intermetallic Ca₅Zn₂Al (space group I4/mcm) by DFT (r2SCAN) => formation enthalpy -0.21 eV per atom
strontium magnesium gallium germanide (Sr₂MgGa₃Ge₄) (space group P4̄m2) by DFT (r2SCAN) => λ_dip (reflectance) 650 nm, R at the reflectance dip 48 %
intermetallic CaScIn₂ (space group P4/mmm) by DFT (r2SCAN) => NN Ca–In separation 3.24 Å, NN Sc–In separation 3.24 Å
C₅H₆N₂OS (space group P2₁/c) by r2SCAN+rVV10 => electron DOS effective mass 5.9 m_e, 300 K effective density of conduction-band states N_C 3.6e+20 cm⁻³, energy separation to the next conduction band 0.00 eV, effective hole mass 2.9 m_e, m*_DOS,h 3.5 m_e, N_v at 300 K 1.6e+20 cm⁻³
RbFe2S3 (space group Cmcm) by DFT (r2SCAN) => magnetic moment 0.00 μB per atom
nickel palladium antimonide (NiPd₃Sb₂) (space group Cmc2₁) by DFT (r2SCAN) => resistivity–mean free path product along the worst axis 25.6 ×10⁻¹⁶ Ω m²
intermetallic Zr₃Au₂Ga₄ (space group C2/m) by DFT (r2SCAN) => PDOS(E_F) of zirconium 4d orbitals per eV per atom of Zr 0.91, PDOS(E_F) of gold 5d orbitals per eV per atom of Au 0.13, PDOS(E_F) of gallium 4s orbitals per eV per atom of Ga 0.011, PDOS(E_F) of gallium 4p orbitals per eV per atom of Ga 0.19
TiCoIrGa (space group F-43m) by DFT (r2SCAN) (remark: metallic, and in good metals electrons carry most of the heat) => bulk-to-shear modulus ratio 2.38, longitudinal wave velocity 5.37 km s⁻¹, transverse elastic wave velocity v_t 2.79 km s⁻¹, average sound velocity 3.12 km s⁻¹, θ_Debye 390 K, κ_min 1.1 W/m·K
barium silver oxide (BaAg₆O₄) (space group Pnna) by DFT (r2SCAN) => average volume per atom 17.5 Å3/atom [observed: volume 17.40 Å³/atom (diffraction)]
Ag₂SrSiSeS₃ (space group P1) by r2SCAN shifted to the HSE06 gap => calculated onset energy in excess of the band gap E_g 1.34 eV, direct absorption onset at α = 10 μm⁻¹ 3.47 eV, α_direct at λ = 589 nm 0.080 per μm, ideal PCE at 0.5 μm absorber thickness (direct transitions only) 5.2 %
rhodium tin germanide (Rh₄SnGe₃) (space group Pm) by DFT (r2SCAN) => 46 component of the elastic stiffness tensor in Voigt notation -3.4 GPa
rhodium vanadium selenide (RhVSe₄) (space group Cm) by r2SCAN+rVV10 => average Bader volume per Rh atom 14.8 Å³, average Bader volume per V atom 9.3 Å³, average Bader volume per Se atom 24.3 Å³
intermetallic La₆Ga₂Bi (space group Immm) by DFT (r2SCAN) => density of states at the Fermi level 0.77 per eV per atom
intermetallic Sc₆RuPt₅ (space group Cmmm) by DFT (r2SCAN) => 44 component of the elastic stiffness tensor in Voigt notation 58.6 GPa, 55 component of the elastic stiffness tensor in Voigt notation 59.5 GPa, 66 component of the elastic stiffness tensor in Voigt notation 12.5 GPa
barium gold chromium telluride (BaAuCrTe₃) (space group P2₁/m) by r2SCAN+rVV10 => NN Cr–Te separation 2.73 Å, NN Au–Te separation 2.78 Å, NN Ba–Te separation 3.48 Å
intermetallic PrPtGa (space group Pnma) by DFT (r2SCAN) (remark: metallic, and in good metals electrons carry most of the heat) => bulk-to-shear modulus ratio 3.75, longitudinal wave velocity 3.69 km s⁻¹, transverse elastic wave velocity v_t 1.63 km s⁻¹, average sound velocity 1.84 km s⁻¹, θ_Debye 199 K, κ_min 0.51 W/m·K